RbAu(IO3)4 [C2] by DFT (r2SCAN) -> d_NN(I–O) 1.79 angstrom, d_NN(Au–O) 1.98 angstrom, d_NN(Rb–O) 2.87 angstrom
CH6ClN2NaO2 [Pmn21] by hybrid DFT (HSE06) -> calculated direct gap E_g^dir 6.73 eV, calculated energy gap including spin-orbit interaction 6.57 eV
K2HoBiS4 [P2/m] by r2SCAN+rVV10 shifted to the HSE06 gap -> refractive index approximately perpendicular to (001) at a wavelength of 589 nm 2.44, refractive index for 589 nm light polarised parallel to the b-axis 2.69, RI at 589 nm (vibration direction 4° from a) 2.70
Ca4Ag3Bi8 [P-4m2] by r2SCAN+rVV10 -> Ca 3d contribution to N(E_F) in states per eV per Ca atom 0.35, Ag 4d contribution to N(E_F) in states per eV per Ag atom 0.084, Bi 6s contribution to N(E_F) in states per eV per Bi atom 0.024, Bi 6p contribution to N(E_F) in states per eV per Bi atom 0.73
Bi(SeO3)Cl [Pnma] by DFT (r2SCAN) -> ΔE_hull 0.0 meV atom⁻¹, cohesive energy 3.54 eV/atom, density ρ 5.54 g/cc, formation energy per atom including spin-orbit coupling -1.010 eV/atom
Zr6PdPt [I4/mmm] by DFT (r2SCAN) -> principal EFG component V_zz at the Pd site -7.44 ×10²¹ V/m², asymmetry parameter of the electric field gradient at Pd 0.00, magnitude of the Pd quadrupole coupling constant 119 MHz, highest Pd NQR frequency 35.6 MHz
BiPt3O8 [P63mc] by DFT (r2SCAN) (remark: metallic, and in good metals electrons carry most of the heat) -> K/G 2.46, compressional wave velocity 4.03 km s⁻¹, sound velocity v_T (shear mode) 2.07 km s⁻¹, mean acoustic wave velocity 2.32 km s⁻¹, Debye temperature 290 K, amorphous limit of the lattice thermal conductivity 0.80 W/mK
LiAg2YBr6 [R-3] by r2SCAN+rVV10 -> formation enthalpy -1.4 eV/atom
LaSc(AsO4)2 [P-3m1] by DFT (r2SCAN) -> formation enthalpy -2.5 eV/atom
Co2PaReO8 [Cmmm] by hybrid DFT (HSE06) -> maximum absolute local magnetic moment on Co (atomic-sphere integration) 2.61 μB
hexagonal lithium tetrahydridoborate [P63mc] by DFT (r2SCAN) -> volume 9 Å^3/atom
ZrCoRhIn [F-43m] by DFT (r2SCAN) -> lightness in the CIE L*a*b* color space 75, colour parameter a* -4, b* value 1, C*_ab 4
V5O12 [C2] by hybrid DFT (HSE06) -> maximum absolute local magnetic moment on V (atomic-sphere integration) 0.73 μB
CaMg2BiP [P3m1] by r2SCAN+rVV10 -> K/G 1.48, compressional wave velocity 4.66 km s⁻¹, sound velocity v_T (shear mode) 2.78 km s⁻¹, mean acoustic wave velocity 3.08 km s⁻¹, Debye temperature 312 K, amorphous limit of the lattice thermal conductivity 0.66 W/mK
Co24Al5 [I-43m] by DFT (r2SCAN) -> volume 11 Å^3/atom
Ba2CuAsO [P21/m] by hybrid DFT (HSE06) -> calculated direct gap E_g^dir 1.20 eV, calculated energy gap including spin-orbit interaction 1.21 eV
K2LaP2S7 [P21/c] by r2SCAN+rVV10 -> Bader partial charge averaged over K sites 0.85 e, Bader partial charge averaged over La sites 1.96 e, Bader partial charge averaged over P sites 1.52 e, Bader partial charge averaged over S sites -0.96 e
CsZnH3 [P21/c] by DFT (r2SCAN) -> c-axis hole effective mass 0.70 m₀, hole mass along the b-axis 1.4 m₀, hole effective mass along a* 6.8 m₀
Pt3AlB [R-3c] by DFT (r2SCAN) (remark: metallic, and in good metals electrons carry most of the heat) -> K/G 4.00, compressional wave velocity 4.44 km s⁻¹, sound velocity v_T (shear mode) 1.92 km s⁻¹, mean acoustic wave velocity 2.17 km s⁻¹, Debye temperature 270 K, amorphous limit of the lattice thermal conductivity 0.81 W/mK
rock-salt neodymium monoselenide [Fm-3m] by r2SCAN+rVV10 (remark: metallic, and in good metals electrons carry most of the heat) -> r²SCAN Wiedemann-Franz electronic thermal conductivity κ_el at room temperature 24 W/mK, K/G 2.49, compressional wave velocity 4.24 km s⁻¹, sound velocity v_T (shear mode) 2.17 km s⁻¹, mean acoustic wave velocity 2.43 km s⁻¹, Debye temperature 243 K, amorphous limit of the lattice thermal conductivity 0.54 W/mK
AgPd2Br6 [C2/c] by r2SCAN+rVV10 -> ΔE_hull 47 meV atom⁻¹, cohesive energy 2.67 eV/atom, density ρ 5.63 g/cc
TlRhCl6 [C2] by r2SCAN+rVV10 shifted to the HSE06 gap -> refractive index n for 589 nm light polarised normal to (001) 2.14, refractive index for 589 nm light polarised parallel to the b-axis 2.36, refractive index along the a axis at 589 nm 2.37
PrAlH6 [R-3m] by DFT (r2SCAN) -> number of electrons in occupied 5d states per Pr atom 1.8, band center ε_5d − E_VBM of occupied Pr states -2.66 eV, number of electrons in occupied 3p states per Al atom 1.8, band center ε_3p − E_VBM of occupied Al states -3.30 eV, number of electrons in occupied 1s states per H atom 1.2, band center ε_1s − E_VBM of occupied H states -2.69 eV
C5H4BrNO [Pna21] by r2SCAN+rVV10 -> magnitude of the N quadrupole coupling constant 3.95 MHz, highest N NQR frequency 3.03 MHz, principal EFG component V_zz at the Br site 73.5 ×10²¹ V/m², asymmetry parameter of the electric field gradient at Br 0.13, magnitude of the Br quadrupole coupling constant 549 MHz, highest Br NQR frequency 275 MHz
Rb2Li2CeS4 [C2/m] by r2SCAN+rVV10 -> E(VB) − E(VB−1) 0.18 eV
Li2TiCl6 [R-3] by r2SCAN+rVV10 -> number of electrons in occupied 3d states per Ti atom 2.4, number of electrons in occupied 3p states per Cl atom 5.5, band center ε_3p − E_VBM of occupied Cl states -1.61 eV
Cs2Sr(CO3)2 [R-3m] by DFT (r2SCAN) -> m*_DOS (electrons) 1.5 m₀, effective density of states at the conduction band edge at room temperature 4.4e+19 per cm³, energy difference between the first and second conduction bands 0.25 eV, hole effective mass m_h* 4.5 m₀, valence band DOS mass 5.4 m₀, effective valence band density of states (300 K) 3.1e+20 per cm³
Ba8IrPdAu2 [P2/m] by DFT (r2SCAN) -> Ba 5d contribution to N(E_F) in states per eV per Ba atom 0.47, Ir 5d contribution to N(E_F) in states per eV per Ir atom 0.11, Pd 4d contribution to N(E_F) in states per eV per Pd atom 0.042, Au 5d contribution to N(E_F) in states per eV per Au atom 0.015
Zr2WRu5B2 [P4/mbm] by DFT (r2SCAN) -> calculated energy band gap 0.0 eV
CaLaCuAl [F-43m] by DFT (r2SCAN) -> number of electrons in occupied 3p states per Al atom 2.6, mean energy of the filled aluminum 3p states measured from the Fermi level -1.20 eV
ZnF2 [P42/nmc] by DFT (r2SCAN) -> volume 11 Å^3/atom [lab value: ZnF2 (P42/mnm): volume 11.55 Å³/atom (diffraction)]
Mg17Al12 [I-43m] by DFT (r2SCAN) -> Bader partial charge averaged over Mg sites 1.37 e, Bader partial charge averaged over Al sites -1.94 e